Calculated properties

| Formula | Symmetry | System | Theory | Remark | Result | experiment |
|---|---|---|---|---|---|---|
| SnTiSe4 | P2/m, #10 | - | SCAN | doubtful: it includes the strain energy of another functional's geometry | formation enthalpy -0.7 eV atom⁻¹ | - |
| tetragonal perovskite TiBaO3 | - | +1.5% biaxial strain in the (100) plane | rigid-ion Morse (force field) | doubtful | mean atomic volume 13 Å3/atom | unstrained TiBaO3 (P4mm): volume = 12.86 Å³/atom (diffraction) |
| Os2GdB2 | Fddd, #70 | - | PBE+U | - | largest single-site spin moment (m_max) 6.890 Bohr magnetons | - |
| BiF3 | Pnma | -3% biaxial strain in the (001) plane | DFT (PBE) | - | calculated lowest direct band-gap energy E_dir 4.566 eV | - |
| CdPbSeTe | R3m, #160 | - | PBEsol0 | - | calculated band-gap energy 1.1 eV | - |
| Ga2SbP2As | Imm2 | - | PET-OMat-S (machine-learned potential) | - | mean atomic volume 24 Å3/atom | - |
| willemite-II Si3N4 | - | -0.5% biaxial strain in the (001) plane | PW91 | - | E(ε) − E(0) 0.592 meV/atom; average in-plane stress (tensile positive) -1.839 GPa | - |
| PbCdO2 | P4/nmm, #129 | - | r2SCAN+rVV10 | - | calculated density 8.728 g/cc; average nearest-neighbor distance ⟨dNN⟩ 2.258 Å; lattice parameter a 4.113 Å; unit-cell edge length c 7.910 Å; average Pb-site bond length (4 nearest neighbors) 2.359 Å | - |
| AlLuLa2O6 | C2/m, #12 | -1.2% uniaxial strain along [010] | optB88-vdW | - | mh* (harmonic average over directions) 1.359 m_0 | - |
| AlN | P6_3/mmc, #194 | - | DFT-LDA | - | calculated band-gap energy 1.8 eV | AlN (hexagonal): band gap = 6.2 eV (300 K, direct) |
| ZnMg3O4 | Cmmm, #65 | - | WC | doubtful | mh* (harmonic average over directions) 1.507 m_0 | - |
| BaNiCu9P4 | C2/m | - | DFT (PBE) | - | mean atomic volume 14 Å3/atom | - |
| tetradymite-type Sb2SeTe2 | R-3m | +1.6% biaxial strain in the (0001) plane | PBE+D3(BJ) | - | lowest optical-branch frequency at the BZ center (negative for an imaginary mode) 49.08 cm⁻¹ | - |
| GeBi2Te4 | - | ultrathin sheet, -1.6% biaxial strain in its plane | MACE-MPA-0 (machine-learned potential) | without LO-TO splitting | highest optical phonon frequency at Γ 195 cm⁻¹ | - |
| α-Fe | - | - | DFT (PBEsol) | - | magnetic moment per atom 2.1 μ_B/atom | saturation moment per atom = 2.22 μB (ground state) |
| SrMgMn2O5 | Pmmm | - | DFT (PBEsol) | not the ground state | mean density of states in a window of roughly ±0.2 eV centred on EF 0.139 states/eV per atom; largest single-site spin moment (m_max) 3.169 Bohr magnetons | - |
| Hf2SrPbO6 | P4mm, #99 | - | SevenNet-0 (machine-learned potential) | - | mean atomic volume 14 Å3/atom | - |
| Mn2PCl | P3m1 | spins alternating (0001) planes | DFT (PBEsol) | doubtful | mean atomic volume 15 Å3/atom | - |
| Zr3TaC4 | Pm-3m | - | LAK | - | mean density of states in a window of roughly ±0.2 eV centred on EF 0.166 states/eV per atom | - |
| Ni3CoHf2Si4 | C222, #21 | -3% uniaxial strain along [100], other dimensions held | DFT (PBEsol) | doubtful | E(ε) − E(0) 12.32 meV/atom | - |
| TiSb | P6_3/mmc, #194 | started as wurtzite | DFT (PBEsol) | - | mean atomic volume 26 Å3/atom | volume = 22.91 Å³/atom (diffraction) |
| calcite-type VBO3 | - | -0.5% biaxial strain in the (0001) plane | revPBE | - | mean density of states in a window of roughly ±0.2 eV centred on EF 0.410 states/eV per atom; DOS spin polarization near EF 100 %; largest single-site spin moment (m_max) 1.870 Bohr magnetons | - |
| KH2PO3S | Cm | +1% biaxial strain in the (010) plane | DFT-LDA | doubtful | mh* (harmonic average over directions) 8.612 m_0 | - |
| HfAl2PbO6 | Imm2, #44 | - | SCAN | - | conduction-band effective mass 1.15 m_0 | - |
| Sn2SO | - | ultrathin sheet | SCAN | - | calculated lowest direct band-gap energy E_dir 1.832 eV | - |
| Bi2Sb2Te3Se3 | - | ultrathin sheet, -1.6% biaxial strain in its plane | DFT (PBEsol) | - | CBM depth below vacuum 4.8 eV | - |
| HgCdI4 | P-4m2, #115 | - | vdW-DF | without LO-TO splitting | highest optical phonon frequency at Γ 158 cm⁻¹ | - |
| MnKCs2F7 | P4/mbm, #127 | - | r2SCAN meta-GGA | - | magnetic moment per atom 0.3 μ_B/atom | - |
| FeHfSr2O6 | Fm-3m, #225 | -0.8% biaxial strain in the (001) plane | r2SCAN meta-GGA | - | largest single-site spin moment (m_max) 1.731 Bohr magnetons; average in-plane stress (tensile positive) -3.792 GPa | - |
| GaInTe2 | - | ultrathin sheet | DFT (PBEsol) | doubtful | ionisation energy 5.4 eV | - |
| Ni3Pt3Ge2Si | Pm, #6 | - | DFT (PBE) | doubtful: it includes the strain energy of another functional's geometry | formation enthalpy -0.4 eV atom⁻¹ | - |
| Zn2HgCdS4 | P3m1, #156 | -3% biaxial strain in the (0001) plane, other dimensions held | DFT (PBE) | - | conduction-band effective mass 0.11 m_0 | - |